Mo (Im-3m) | r2SCAN-L | volume: 16 Å³/atom; vs expt.: volume 15.58 Å³/atom (diffraction)
chalcopyrite AgAlSe2 (I-42d, #122), +1% biaxial strain in the (001) plane | AM05 | calculated smallest direct gap: 1.132 eV; vs expt.: unstrained AgAlSe2 (I-42d): band gap 2.55 eV
H6SeSBr2 (R3m, #160), -1% biaxial strain in the (0001) plane | DFT-r2SCAN | calculated smallest direct gap: 4.878 eV
MnCoP (P4/nmm, #129) | r2SCAN+rVV10 | net moment: 1.1 μB/atom; vs expt.: MnCoP (Pnma): saturation moment per atom 1 μB (approximate)
NiAuSn8 (C222, #21) | PET-OMat-S (machine-learned potential) | lowest optical phonon at the zone centre (negative if imaginary): 38.44 cm⁻¹
Mg2Cd5STe6 (Cm, #8), +2% uniaxial strain along [010], other dimensions held | DFT-r2SCAN | mean electron mass: 0.14 m_e
PbMn2Cl6 (P-31m) | DFT-r2SCAN | largest spin moment on one atom: 4.527 μB
GeBiTe3 (R-3, #148) | r2SCAN+D3(BJ) | volume: 34 Å³/atom
Ta2SnS6 (P1), P1 order | r2SCAN+D3(BJ) | energy of formation: -1.0 eV/atom
Fe5MnSi2 (P-4m2, #115) | SevenNet-l3i5 (machine-learned potential) | shear modulus (Hill average): 68.55 GPa | Young's modulus (Hill average): 187.7 GPa | elastic constant C11: 394.4 GPa | elastic constant C12: 106.3 GPa | elastic constant C13: 224.8 GPa | elastic constant C33: 254.2 GPa
Ti4MoGeSi2 (Imm2), -2.4% biaxial strain in the (001) plane | OFR2 | density of states within about 0.2 eV of the Fermi level: 0.637 states/eV per atom
Sn2Cd2SeTe3 (R-3m) | DFT-r2SCAN | volume: 29 Å³/atom
HgN3 (P2_1/c, #14), at 1 GPa | optB88-vdW | mean electron mass: 1.64 m_e
InSiTe3 (P-31m) | r2SCAN+D3(BJ) | onset of strong absorption (10 per μm): 1.590 eV | reflectance at 589 nm: 37.38 % | refractive index at 589 nm: 3.927 | extinction coefficient at 589 nm: 0.899 | refractive index at 193 nm: 1.359 | extinction coefficient at 193 nm: 2.608
SrB2PtO6 (R-3, #148) | DFT-HSE06 | mean electron mass: 1.88 m_e
CoPd5Si3 (I-4m2, #119) | PET-OMat-S (machine-learned potential) | bulk modulus: 157 GPa
C8H10N2O6 (P1), +1.2% uniaxial strain along [100] | mBJ | calculated smallest direct gap: 4.164 eV
BaYCo2O5 (P4/mmm, #123), no spin | r2SCAN+rVV10 | density of states within about 0.2 eV of the Fermi level: 0.639 states/eV per atom
Ag5Al2 (P-1) | DFT-PBEsol | volume: 16 Å³/atom
CoPt2Cu2 (P-3m1, #164), on the lattice of CoNi2Cu2 | DFT-PBEsol | mean distance to the nearest neighbour: 2.426 Å | mean distance from the Pt site to its 12 nearest neighbours: 2.498 Å
C18H4I4N4S4 (P-1) | PET-OMat-S+D3(BJ) (machine-learned potential) | volume: 15 Å³/atom
FeCoPt (Pnma, #62), on the lattice of FeCoNi | DFT-PBEsol | density of states within about 0.4 eV of the Fermi level: 1.359 states/eV per atom | spin polarisation near the Fermi level: 30.44 % | shear modulus (Hill average): 137.0 GPa | Young's modulus (Hill average): 368.8 GPa | largest spin moment on one atom: 1.862 μB | Poisson's ratio (Hill average): 0.346
SrLi4Ge3 (P4/mmm, #123) | MS-PBEl | density of states within about 0.2 eV of the Fermi level: 0.456 states/eV per atom
SnPbGe4Si10 (Amm2, #38) | PET-OMAD-S (machine-learned potential) | volume: 22 Å³/atom